Calculated properties

We ran r²SCAN+rVV10 on Cu2BeSiTe4 (#82) (temperature: 300) and found that its largest eigenvalue of κ_lat (r2SCAN, phonon BTE, T = 300 K) is 12.79 W/(m K), its isotope-pure κph at T = 300 K, averaged over directions (BTE, r2SCAN) is 13.04 W/(m K), its four-phonon scattering rate of heat-carrying phonons normalized to their total rate at 300 K (Boltzmann equation, r2SCAN functional) is 13.0 %, its phonon mean free path at which the normalized cumulative κL reaches 0.5 (BTE with r2SCAN, T = 300 K) is 178.5 nm, its r2SCAN phonon thermal conductivity in the a direction at 300 K from Boltzmann transport theory is 12.79 W/(m K) and its κ_lat,b (300 K, BTE, r2SCAN) is 12.79 W/(m K).
We ran DFT-r2SCAN on a (150)-oriented FeSiB surface (#63) and found that its surface energy per unit area is 0.86 J m-2.
We ran DFT-r2SCAN on Zr9TiIn2 (#47) and found that its bulk elastic modulus is 92 GPa.
We ran HSE06, on the structure from r²SCAN+U+rVV10 on Fe7Ti5O18 (P1) and found that its electronic contribution to the dielectric constant is 5.79.
When alpha-SrCN2 is calculated with DFT-r2SCAN, the magnetic moment is 0.00 μ_B/atom.
We ran DFT-r2SCAN on Mg4TeSe2S (#115) and found that its largest eigenvalue of κ_lat (r2SCAN, phonon BTE, T = 300 K) is 12.36 W/(m K).
When a (100)-oriented RaZr2O5 surface (#12) is calculated with DFT-r2SCAN, the surface energy per unit area is 0.99 J m-2.
When LiBa3Os2O9 (#194) is calculated with DFT-r2SCAN, the volumetric mass density is 7.60 g/cm3, the signed distance to the hull of all other phases (positive above) is 15 meV per atom, the energy of cohesion is 5.49 eV/atom and the density of states at the Fermi energy is 0.30 per eV per atom.
We ran DFT-r2SCAN on Al2GeO5 (#63) and found that its bulk elastic modulus is 217 GPa.
We ran DFT-r2SCAN on the (10-1) surface of K3Cd2SbO6 (C2/m) and found that its surface energy per unit area is 0.55 J m-2.
We ran Boltzmann equation in r²SCAN+rVV10 on ZnSiBi2 (#122) (remark: without scattering by electrons; metallic, and in good metals electrons carry most of the heat; the lattice part leaves out scattering by electrons, so may be too high) and found that its κL,max/κL,min at 300 K (r2SCAN, BTE) is 1.07, its lowest principal lattice thermal conductivity at 300 K from the phonon Boltzmann equation with r2SCAN force constants is 8.23 W/(m K) and its average lattice thermal conductivity at 300 K from the Boltzmann transport equation with r2SCAN is 8.62 W/(m K).
When PaOI2 (R3m) is calculated with r²SCAN+rVV10, the bulk elastic modulus is 44 GPa.
We ran a photodiode's simulation (drift-diffusion, with HSE06's gap and AMSET on r²SCAN's bands) on HgIn2S4 (#227) and found that its photodiode 3 dB bandwidth is 10.58 GHz, its bandwidth × quantum efficiency is 10.58 GHz, its saturation current density J_sat is 685.8 A/cm² and its QE at 355 nm is 100 %.
We ran DFT-r2SCAN on KAu3Sn3 (#59) and found that its volume per atom is 24.3 Å3/atom. Measurements on it find a volume of 23.64 Å³/atom (293 K, diffraction).
When NdCuO2 (#166) is calculated with DD-RSH-CAM (remark: 4f levels left out), the calculated Eg is 4.76 eV. When it is measured, the optical gap is 3.14 eV (powder).
We ran ensemble Monte Carlo (on r²SCAN's valleys corrected by HSE06) on cubic perovskite SrGeO3 (remark: with imaginary phonons left out) and found that its peak electron drift velocity is 3.01 10⁷ cm/s, its field E at which electron vd reaches 90% of v_max is 270 kV/cm, its MC-simulated electron mobility μn along the applied field is 450 cm²/(V s), its ensemble-averaged electron energy at a field strength of 300 kV/cm is 0.427 eV, its average electron velocity over the first 50 nm at 300 kV/cm is 2.69 10⁷ cm/s and its electron drift velocity at 300 kV/cm is 2.89 10⁷ cm/s.
We ran DFT-r2SCAN on Cu2ZnSiTe3S (#8) and found that its largest eigenvalue of κ_lat (r2SCAN, phonon BTE, T = 300 K) is 6.41 W/(m K).
When RbNdTe4 (#125) is calculated with Boltzmann equation in r²SCAN, the relative coherence contribution to the lattice thermal conductivity at 300 K (BTE, r2SCAN) is 9.12 %, the κL,max/κL,min at 300 K (r2SCAN, BTE) is 2.92, the lowest principal lattice thermal conductivity at 300 K from the phonon Boltzmann equation with r2SCAN force constants is 0.48 W/(m K), the mean ratio of phonon line width to phonon frequency at 300 K (DFT-BTE, r2SCAN) is 2.59 % and the average lattice thermal conductivity at 300 K (r2SCAN) is 1.1 W/(m K).
When ZnInGaTe4 (#82) (temperature: 300) is calculated with DFT-HSE06, the lattice contribution to the thermal conductivity at 300 K, maximum over all directions (Boltzmann transport, HSE06) is 4.32 W/(m K), the κL,avg (300 K, isotopically pure, BTE, HSE06) is 4.31 W/(m K), the fraction of the scattering of heat-carrying phonons arising from four-phonon (4ph) processes in an HSE06 Boltzmann transport calculation at 300 K is 9.0 %, the cutoff MFP giving half of the total lattice thermal conductivity at 300 K by the BTE with the HSE06 hybrid functional is 86.9 nm, the lattice contribution to the a-axis thermal conductivity at 300 K (HSE06 + BTE) is 4.32 W/(m K) and the lattice thermal conductivity κb at 300 K from HSE06 BTE calculations is 4.32 W/(m K).
When a (111)-oriented La5Ni2Al3 surface (#63) (no spin) is calculated with DFT-r2SCAN, the work function φ is 2.92 eV.
When Sr2InOsO6 (#14) is calculated with r²SCAN, at 300 K with vibrations, the vibrationally corrected r²SCAN volume at 300 K is 13.27 Å3/atom.
When NdNiSiN (P4/nmm) is calculated with DFT-PBEsol, the volume per atom is 14.3 Å3/atom.
We ran DFT-HSE06 on Mg2GeSiN4 (#7) and found that its calculated Eg is 4.93 eV.
When a (210)-oriented double perovskite Ba2HoNbO6 surface is calculated with DFT-r2SCAN, the surface energy per unit area is 1.32 J m-2.